Simulation summary

| compound | symmetry | observed | theory | remark | result |
|---|---|---|---|---|---|
| In2GaN3 | Immm | - | AM05 | doubtful: it includes the strain energy of another functional's geometry | ΔHf 0.2 eV/atom |
| defect chalcopyrite cadmium gallium sulfide | I4̄, #82 | - | PET-OMAD-S (machine-learned potential) | - | Voigt–Reuss–Hill shear modulus 22.51 GPa; E_VRH 56.82 GPa; C11 59.41 GPa; C12 26.12 GPa; C13 32.74 GPa; C33 56.63 GPa |
| CuPt-ordered InAlP₂ | - | - | PET-OMat-S+D3(BJ) (machine-learned potential) | - | cell volume per atom 23 Å³ per atom |
| LiPt | P6̄m2, #187 | - | DFT-r2SCAN | - | average electron speed at the Fermi level 9.270 10⁵ m/s; polarization-averaged intraband plasma energy 7.061 eV; intraband plasma energy for polarisation parallel to the basal plane 8.308 eV; ħω_p,c 3.395 eV; ρ0λ averaged over transport directions 9.691 10⁻¹⁶ Ω m²; ab-plane ρ × λ 7.149 10⁻¹⁶ Ω m² |
| TiHfCN | P4/mmm, #123 | TiHfCN (alloy, Fm-3m): Poisson's ratio = 0.21 (sound velocity) | DFT-PBEsol | - | C13 107.2 GPa; C33 569.1 GPa; C44 173.6 GPa; Hill-averaged Poisson ratio 0.206; polycrystalline longitudinal sound velocity 7.487 km s⁻¹; aggregate shear-wave velocity VS 4.557 km s⁻¹ |
| W₄Mo | R3̄m, #166 | - | DFT-PBEsol | - | computed band-gap energy 0.0 eV |
| columbium | - | plasma energy = 7.91 eV (from infrared Drude fit, optical), product of resistivity and mean free path = 3.72 10⁻¹⁶ Ω m² (the material constant of Mayadas et al.) | DFT-PBE | - | density of states within about 0.4 eV of the Fermi energy 1.351 states/eV per atom; polarization-averaged intraband plasma energy 9.405 eV; ρ0λ averaged over transport directions 3.844 10⁻¹⁶ Ω m² |
| NaSbN₂ | R3̄m, #166 | - | DFT-PBE | - | computed Eg (direct) 1.843 eV |